Calculated properties

We ran DFT (LDA) on GeSbS3 in R3m and found that its volume is 20 Å³ per atom. When strontium chromium niobium oxide (Sr2CrNbO6) in #12 (+1% uniaxial strain along [010]) is calculated with PET-OMat-S+D3(BJ) (machine-learned potential) (remark: not the ground state), the volume is 13 Å³ per atom. We ran DFT (r2SCAN) on GeSiO4 in #82 and found that its volume is 15 Å³ per atom. We ran HISS on Ni2RhAl in P4/mmm (remark: doubtful: it relaxed to a cell whose proportions differ from the given one's by over 8%) and found that its volume is 13 Å³ per atom. When zirconium tungsten silicide (ZrWSi) in #46 is calculated with rSCAN, the volume is 17 Å³ per atom. When intermetallic WNb6Pd in #139 is calculated with PET-MAD-S 1.6 (machine-learned potential), the volume is 17 Å³ per atom. When hafnium niobium oxide (HfNbO4) in #119 is calculated with vdW-DF3-opt2, the volume is 14 Å³ per atom. We ran PET-MAD-S 1.6 (machine-learned potential) on calcium hafnium selenide (CaHfSe3) in #2 and found that its volume is 27 Å³ per atom. We ran rVV10 on SrPb2O2I2 in #12 and found that its volume is 29 Å³ per atom. We ran PET-OMat-S (machine-learned potential) on intermetallic Ca5Mg in #123 and found that its volume is 39 Å³ per atom. We ran DFT-PBEsol on intermetallic BaCuGa in #129 (remark: doubtful) and found that its volume is 26 Å³ per atom. When RbPbSbCl6 in #149 (at 1 GPa) is calculated with DFT (r2SCAN), the volume is 33 Å³ per atom. We ran PET-OMAD-S (machine-learned potential) on BaHN in I4mm and found that its volume is 17 Å³ per atom. We ran DFT-PBEsol on niobium palladium germanide (NbPdGe) in #186 and found that its volume is 16 Å³ per atom. We ran PET-OMAD-S (machine-learned potential) on intermetallic TiNbMo6 in #38 and found that its volume is 16 Å³ per atom. We ran DFT (r2SCAN) on pyrite platinum pernitride (+2.4% biaxial strain in the (001) plane) and found that its volume is 10 Å³ per atom. When PbSe2 in Pa-3 (+1.2% biaxial strain in the (111) plane) is calculated with DFT (r2SCAN), the volume is 32 Å³ per atom. When cadmium mercury zinc telluride (Cd2Hg2Zn3Te7) in #160 is calculated with DFT-PBEsol, the volume is 32 Å³ per atom. When intermetallic HfPb2 in #129 is calculated with DFT-PBEsol, the volume is 25 Å³ per atom. We ran r2SCAN+rVV10 on niobium molybdenum silicide (NbMo2Si6) in #21 and found that its volume is 14 Å³ per atom. When silver uranium oxide (Ag2UO4) in #139 is calculated with MACE-MPA-0 (machine-learned potential), the volume is 16 Å³ per atom. When Ga4Sn2TeS in #82 is calculated with DFT (r2SCAN), the volume is 27 Å³ per atom. We ran r2SCAN+D3(BJ) on ScGe2 in Cmcm and found that its volume is 18 Å³ per atom. We ran MS0 on sodium lanthanum indium chloride (NaLaIn2Cl6) in #146 and found that its volume is 32 Å³ per atom. We ran WC on CaMg3La2 in P4/mmm and found that its volume is 30 Å³ per atom. We ran hybrid DFT (HSE06) on Mn2Ge3S2Se3 in R3m (at 0.5 GPa) and found that its volume is 20 Å³ per atom. We ran DFT-PBEsol on antifluorite lithium oxide and found that its volume is 8 Å³ per atom. Experiment gives Li2O (Fm-3m) a volume of 8.23 Å³/atom (diffraction). We ran DFT-PBEsol on scandium indium aluminum nitride (ScInAl2N4) in #8 and found that its volume is 10 Å³ per atom. When BeZn3SeTeS2 in Pmm2 is calculated with DFT (LDA), the volume is 20 Å³ per atom. When indium aluminum phosphide (InAl4P5) in #160 (+1% biaxial strain in the (0001) plane) is calculated with BLYP+D3(BJ), the volume is 22 Å³ per atom. We ran SevenNet-0 (machine-learned potential) on praseodymium manganese silicide (PrMnSi) in #129 (remark: doubtful: it relaxed to a cell whose proportions differ from the given one's by over 8%) and found that its volume is 20 Å³ per atom. When La4CuIn in P4/mmm is calculated with DFT-PBEsol, the volume is 29 Å³ per atom.